Q: What does GGA-PBEsol give for BiSb (R3m)?
A: The second-order elastic constant C44 is 24.79 GPa.

Q: What does LDA give for AlIn2As3 (P3m1)?
A: The formation energy from the elements is -0.27 eV atom⁻¹.

In experiments on unstrained LiBO2 (P21/c), the volume is 9.26 Å³/atom (diffraction).
Q: What does GGA-PBEsol give for LiBO2 (P21/c) (-1% biaxial strain in the (001) plane)?
A: The average volume per atom is 9.3 Å³ per atom.

Task: estimate the GGA-PBE result for SnC2O6 (C222).
Answer: calculated band gap 2.14 eV

Task: estimate the WC result for In2Sc3YN6 (Cm) (uniaxial [100] strain of -0.75%).
Answer: hole effective mass (harmonic mean over directions) 0.493 mₑ

Q: What does LDA give for a 2D sheet of Sb2S3 (uniaxial Δa/a0 = +4.8% at fixed transverse dimensions, with a the shortest lattice vector)?
A: The strain energy per atom is 14.74 meV per atom and the in-plane uniaxial stress (+ tensile, − compressive) is 3.734 N/m.

Q: What does rev-vdW-DF2 give for α-GeSe (Pnma)?
A: The GH is 17.08 GPa, the VRH-averaged elastic modulus E is 42.82 GPa and the VRH Poisson's ratio is 0.254.

Q: What does GGA-PBE give for Sn6Co6Mg (P6/mmm)?
A: The DOS within ~0.4 eV of EF is 0.771 states/eV per atom.

Q: What does GGA-PBE give for PbSi7 (I-42m)?
A: The mass per unit volume is 3.737 g/cc, the average nearest-neighbour interatomic distance is 2.403 Å, the lattice parameter along the a axis is 5.643 Å, the c lattice constant is 11.27 Å and the mean bond length between the Pb site and its 4 nearest neighbours is 2.639 Å.

Task: estimate the GGA-PBE result for Al4Fe2Be5 (C2/m) ((001)-plane biaxial strain: -3.6%).
Answer: distance from aluminum to the furthest atom in its first coordination sphere 2.952 Å and (001) out-of-plane strain 1.837 %

Task: estimate the GGA-PBEsol result for Ga7AlP8 (P-4m2) (+2.4% biaxial strain in the (001) plane).
Answer: lattice parameter along the a axis 3.942 Å, c lattice constant 21.27 Å, mass per unit volume 3.832 g/cc, average nearest-neighbour interatomic distance 2.377 Å, shortest bond length from Ga to its first coordination sphere 2.376 Å and distance from gallium to the furthest atom in its first coordination sphere 2.380 Å

In experiments on AlGaO3 (alloy, R-3c), the band gap is 6.45 eV (film, XPS energy-loss onset).
Task: estimate the GGA-PBEsol result for AlGaO3 (Cm) (uniaxial [001] strain of +1.5%).
Answer: calculated smallest direct gap 3.256 eV

Q: What does GGA-PBEsol give for ZrNi3GeSi3 (Pm)?
A: The formation energy from the elements is -0.50 eV atom⁻¹.

Task: estimate the r²SCAN result for TiAlPbLaO6 (F-43m).
Answer: lattice parameter along the a axis 7.723 Å, mass per unit volume 7.455 g/cc and average nearest-neighbour interatomic distance 2.075 Å

Task: estimate the r²SCAN result for GaIn3Te2Se2 (C2) (uniaxial [001] strain of -1.6%).
Answer: strain energy per atom 1.228 meV per atom and uniaxial stress (tension positive) -0.784 GPa

Task: estimate the PET-OMat-S (machine-learned potential) result for cubic LaAlO3 (Pm-3m).
Answer: Debye temperature ΘD from the average sound velocity 656.4 K

Task: estimate the MACE-MPA-0 (machine-learned potential) result for NiTaSi2 (Pmn21).
Answer: average volume per atom 13.1 Å³ per atom

Q: What does PET-OMat-S (machine-learned potential) give for Ga8In2As5Sb5 (Cm) ((001)-plane biaxial strain: +1%)?
A: The average volume per atom is 28.4 Å³ per atom.

Q: What does MS2 give for Te (C2/m) (1 GPa) (remark: doubtful: the k-mesh, or the interpolation on it, may be too coarse)?
A: The DOS within ~0.4 eV of EF is 0.443 states/eV per atom.

Q: What does GGA-PBE give for Hg4SeTe3 (P3m1) (in the Cd4SeTe3 lattice)?
A: The calculated band gap is 0.00 eV.

Q: What does PBE+U give for Mn3P2O10 (P21/c)?
A: The maximum atom-resolved spin moment is 3.970 μ_B.

In the lab, CdS (P63mc) shows a formation enthalpy of -162 kJ/mol (α (hexagonal), 298 K).
Q: What does PBE+D3(BJ) give for wurtzite CdS (P63mc)?
A: The formation energy from the elements is -0.67 eV atom⁻¹.

Q: What does GGA-PBE give for B4 ZnO (uniaxial [0001] strain of -2%)?
A: The ⟨ε⊥⟩ is 0.643 %.

Q: What does GGA-PBE give for LaPdBiSb (P4/nmm)?
A: The mass per unit volume is 8.837 g/cc, the average nearest-neighbour interatomic distance is 3.017 Å, the lattice parameter along the a axis is 4.624 Å, the c lattice constant is 10.13 Å and the mean bond length between the Pd site and its 12 nearest neighbours is 3.109 Å.

Experimentally, MgSiO3 (R-3) has a shear modulus of 132 GPa (ilmenite structure, 298 K, isotropic average), a C11 of 472 GPa (ilmenite structure, 298 K), a C12 of 153 GPa (single crystal, Brillouin spectroscopy at room conditions), a C13 of 70 GPa (ilmenite structure, 298 K) and a C33 of 382 GPa (ilmenite structure, 298 K). Experimentally, MgSiO3 (phase not stated) has a Young's modulus of 90 GPa (ceramic).
Q: What does rigid-ion Morse (force field) give for MgSiO3 ilmenite?
A: The GH is 76.77 GPa, the VRH-averaged elastic modulus E is 202.9 GPa, the second-order elastic constant C11 is 361.7 GPa, the second-order elastic constant C12 is 154.0 GPa, the second-order elastic constant C13 is 81.89 GPa and the second-order elastic constant C33 is 353.9 GPa.

Task: estimate the GGA-PBE result for YLuTa2O8 (P2).
Answer: calculated band gap 4.03 eV

Q: What does WC give for CaSrF4 (Fd-3m) (remark: doubtful: it includes the strain energy of another functional's geometry)?
A: The formation energy from the elements is -3.92 eV atom⁻¹.

Task: estimate the GGA-PBEsol result for Si3Ge2Sn (P3m1) (uniaxial [1-100] strain of +2.25%).
Answer: lattice parameter along the a axis 4.091 Å, c lattice constant 19.70 Å, mass per unit volume 4.111 g/cc, average nearest-neighbour interatomic distance 2.434 Å, shortest bond length from Ge to its first coordination sphere 2.397 Å and distance from germanium to the furthest atom in its first coordination sphere 2.644 Å

Q: What does GGA-PBEsol give for Mo4N3 (I4/mmm)?
A: The mass per unit volume is 9.420 g/cc, the average nearest-neighbour interatomic distance is 2.107 Å, the lattice parameter along the a axis is 4.226 Å, the c lattice constant is 8.406 Å and the Mo-site bond distance averaged over the first neighbor shell is 2.123 Å.

Task: estimate the GGA-PBE result for KAs4O6I (P6/mmm) ((0001)-plane biaxial strain: +1.5%).
Answer: me* 0.37 mₑ

Task: estimate the optB86b-vdW result for NiMnCl4 (P4/nbm).
Answer: DOS within ~0.4 eV of EF 0.497 states/eV per atom, spin polarization near EF 98.42 % and maximum atom-resolved spin moment 4.342 μ_B

Task: estimate the MACE-MPA-0 (machine-learned potential) result for AgCoSi2 (Pmn21).
Answer: GH 28.19 GPa and VRH-averaged elastic modulus E 77.10 GPa